First-principles data

SO2F2 in P41212 | HSE06 | calculated band gap: 8.34 eV
Ba24CrSn7O40 in I-4 | r2SCAN (remark: the magnetic order is undecided) | net moment: 0.03 μB per atom
NaCuTe in P4/nmm | HSE06 | volume: 22.9 Å³ per atom [measured: volume = 22.73 Å³/atom (diffraction)]
Nd5Se2S2 in R-3m | r2SCAN | shear modulus: 27 GPa | Young's modulus: 72 GPa
calcium pyroselenite in Pbca | HSE06 | volume: 15.6 Å³ per atom [measured: volume = 14.98 Å³/atom (diffraction)]
Hg2CdTe3 in Cc, ion: Ag, by: interstitial, directions: 1 | r2SCAN+rVV10 (on a learned potential's structures, which DFT didn't relax again where its forces were small, with any size correction from that potential's own relaxations) | migration barrier for interstitial Ag along the easiest path: 0.13 eV
SrZrGeO5 in C2/c, (100) surface | r2SCAN | surface energy: 0.74 J/m²
Y15CrAu16 in Fm-3m, (311) surface | r2SCAN | surface energy: 1.19 J/m²
half-Heusler LaPdBi | r2SCANh | calculated least direct gap: 1.04 eV | density: 9.13 g/cm³ | energy above competing phases: -119 meV/atom
Mg2MnWO6 (011) surface in P-1, on: anion | r2SCAN+U | adsorption energy of H on an anion: -0.23 eV
MgHgSi2As4 in I-4, S(i) | r2SCAN, against HSE06's band edges | defect's donor level, below the conduction-band bottom: 1.32 eV | defect's deepest level, from the nearer band edge: 0.17 eV
Ag8Cd4Si4SeS15 in Cm | r2SCANh | calculated band gap: 1.94 eV
PrIr2B2 in Fddd | r2SCAN | energy of formation: -0.82 eV per atom
Cd2Zn2Te3Se in C2, interstitial C | r2SCAN+rVV10 | volume that one added C atom takes up: 7.0 Å³ | change of the cell's net moment with one C atom added: 0.00 μB
Y3Zn7Ga4 in C2/m | r2SCAN | bulk modulus: 86 GPa
PdTe4 (010) surface in Pmna | r2SCAN+rVV10 | work function: 5.04 eV
TiTaB3 in Cmcm | r2SCAN | energy of formation: -1.01 eV per atom
wurtzite gallium monophosphide | HSE06 | calculated least direct gap: 2.12 eV | calculated band gap with spin-orbit coupling: 2.09 eV | density: 4.09 g/cm³ | energy above competing phases: 10 meV/atom [measured: GaP (F-43m): density = 4.1297 g/cm³ (single crystal, 300 K); GaP (P63mc): band gap = 2.19 eV (nanostructure, film, 10 K, photoluminescence excitation)]
Be7CdSn8Sb16 in I-4 | HSEsol | volume: 27.9 Å³ per atom
AsTeSe (20-1) surface in C2/m | RPBE | adsorption energy of O by RPBE: 1.63 eV | adsorption energy of CO by RPBE: -0.02 eV | adsorption energy of O less that of CO by RPBE: 1.64 eV
hexagonal epsilon-niobium(III) nitride | r2SCAN | energy of formation: -1.09 eV per atom [measured: NbN (phase not stated): formation enthalpy = -59 kcal/mol (298 K)]
icosahedral boron arsenide (B6As) | r2SCAN+rVV10 | net moment: 0.00 μB per atom
Zr2Ge (321) surface in I4/mcm | LDA | surface energy: 2.27 J/m²
Zr3CuO (010) surface in Cmcm | r2SCAN | work function: 3.63 eV